Computed values

| compound | space group | system | functional | remark | result | lab value |
|---|---|---|---|---|---|---|
| WMnFeGa | P-43m | - | DFT (LDA) | doubtful: it includes the strain energy of another functional's geometry | energy relative to the F-43m order 29.02 meV/atom | - |
| Cs2AgBiCl6 double perovskite | Fm-3m | -1.5% biaxial strain in the (001) plane | hybrid DFT (HSE06) | - | volume 32 Å³ per atom | unstrained Cs2AgBiCl6 (Fm-3m): volume = 31.43 Å³/atom (293 K, diffraction) |